{"formula": "WHf3S4Te4", "sg": "P3m1", "case": "on the lattice of WMo3S4Te4", "xc": "r²SCAN+rVV10", "average DOS within approximately ±0.4 eV of the Fermi level [states/eV per atom]": 0.559}
{"formula": "HgTi3 intermetallic", "sg": "Pm-3m", "xc": "MACE-MPA-0 (machine-learned potential)", "remark": "without LO-TO splitting", "highest phonon wavenumber at q = 0 (without LO–TO splitting) [cm⁻¹]": 167}
{"formula": "SnZrS2Te2", "case": "sheet, +0.75% biaxial strain in its plane", "xc": "r²SCAN", "computed E_gap [eV]": 0.0}
{"formula": "Ga2B3N4P", "sg": "Imm2", "xc": "PET-OMat-S+D3(BJ) (machine-learned potential)", "incompressibility [GPa]": 223}
{"formula": "B2 TaRu", "xc": "optB88-vdW", "remark": "without LO-TO splitting", "highest phonon wavenumber at q = 0 (without LO–TO splitting) [cm⁻¹]": 128}
{"formula": "carborundum", "sg": "P63/mmc", "xc": "rev-vdW-DF2", "volume [Å3/atom]": 15, "experimental value": "SiC (R3m): volume = 10.33 Å³/atom (diffraction)"}
{"formula": "Ti2PdZn intermetallic", "sg": "P4/mmm", "xc": "AM05", "average DOS within approximately ±0.2 eV of the Fermi level [states/eV per atom]": 1.043, "average Fermi velocity [10⁵ m/s]": 2.701}
{"formula": "Mn2NCl", "sg": "P3m1", "xc": "GGA-PBE", "net magnetization [μ_B/atom]": 0.7}
{"formula": "cubic strontium titanium oxide", "case": "initialized in Pm-3m symmetry", "xc": "r²SCAN", "remark": "doubtful: it includes the strain energy of another functional's geometry", "energy relative to the P4mm phase [meV per atom]": 0.07}
{"formula": "ordered In0.5Ga0.5P0.5As0.5", "sg": "P-4m2", "case": "(110) in-plane biaxial strain of -2.4%", "xc": "GFN1-xTB (tight binding)", "remark": "without LO-TO splitting", "highest phonon wavenumber at q = 0 (without LO–TO splitting) [cm⁻¹]": 368}
{"formula": "Ca2SbNbTe6", "sg": "P-3m1", "xc": "GGA-PBEsol", "mass density [g/cm3]": 5.231, "average nearest-neighbor distance ⟨dNN⟩ [Å]": 2.912, "lattice parameter a [Å]": 7.288, "c-axis length [Å]": 7.318, "⟨d⟩ from the Ca site to its 12 NNs [Å]": 3.759}
{"formula": "MgCo3O4", "sg": "P2/m", "case": "-2.4% uniaxial strain along [010]", "xc": "GGA-PBEsol", "net magnetization [μ_B/atom]": 0.0}
{"formula": "ordered RuGe0.25Si0.75", "sg": "R3", "case": "(11-20) in-plane biaxial strain of +3%", "xc": "GGA-PBE", "c-axis length [Å]": 8.598, "mass density [g/cm3]": 8.225, "average nearest-neighbor distance ⟨dNN⟩ [Å]": 2.412, "shortest Ge nearest-neighbour distance [Å]": 2.482, "distance from Ge to its farthest first-shell neighbor [Å]": 3.080, "out-of-plane strain normal to (11-20) [%]": -1.990}
{"formula": "ordered CsSnCl1.5Br1.5", "sg": "P4mm", "case": "(110) in-plane biaxial strain of +1.6%", "xc": "GGA-PBEsol", "lattice parameter a [Å]": 5.663, "c-axis length [Å]": 11.55, "mass density [g/cm3]": 3.811, "average nearest-neighbor distance ⟨dNN⟩ [Å]": 2.988, "shortest Cl nearest-neighbour distance [Å]": 2.684, "distance from Cl to its farthest first-shell neighbor [Å]": 2.882}
{"formula": "platinum nickel titanium silicide (Pt3NiTi2Si2)", "sg": "Pm", "xc": "SevenNet-l3i5 (machine-learned potential)", "volume [Å3/atom]": 15}
{"formula": "Co2PtPd", "sg": "P4mm", "case": "-1.2% biaxial strain in the (110) plane", "xc": "GGA-PBE", "volume [Å3/atom]": 13}
{"formula": "mercury beryllium telluride (HgBe7Te8)", "sg": "Pm", "xc": "r²SCAN", "computed minimum direct energy gap [eV]": 1.597}
{"formula": "LaCrGe3", "sg": "P63/mmc", "xc": "r²SCAN", "remark": "doubtful: it includes the strain energy of another functional's geometry", "enthalpy of formation [eV per atom]": -0.5}
{"formula": "Cu", "sg": "Fm-3m", "xc": "r²SCAN", "average DOS within approximately ±0.2 eV of the Fermi level [states/eV per atom]": 0.284, "average Fermi velocity [10⁵ m/s]": 11.49, "Hill shear modulus [GPa]": 56.63, "VRH-averaged elastic modulus E [GPa]": 152.2, "c11 [GPa]": 200.2, "c12 [GPa]": 144.0, "experimental value": "shear modulus = 46 GPa (99.90% pure), Young's modulus = 117 GPa (fcc), C11 = 168 GPa (fcc, single crystal, 298 K), C12 = 123 GPa (fcc, single crystal, 298 K)"}
{"formula": "Pb2ZrTiO6", "sg": "P4mm", "xc": "GGA-PBEsol", "computed E_gap [eV]": 2.3}
{"formula": "antifluorite disodium selenide", "sg": "Fm-3m", "xc": "GW (G0W0@PBE)", "computed minimum direct energy gap [eV]": 3.547}
{"formula": "RuPdGeSi", "sg": "Pmn21", "xc": "GGA-PBEsol", "mass density [g/cm3]": 8.903, "average nearest-neighbor distance ⟨dNN⟩ [Å]": 2.434, "lattice parameter a [Å]": 3.137, "b [Å]": 5.667, "c-axis length [Å]": 6.467, "⟨d⟩ from the Pd site to its 12 NNs [Å]": 2.761}
{"formula": "ordered W0.5Mo0.5Se2", "case": "2D sheet", "xc": "LDA+SOC", "computed E_gap [eV]": 1.3}
{"formula": "Hf3TaSi8", "sg": "C222", "xc": "GGA-PBEsol", "average DOS within approximately ±0.4 eV of the Fermi level [states/eV per atom]": 0.244}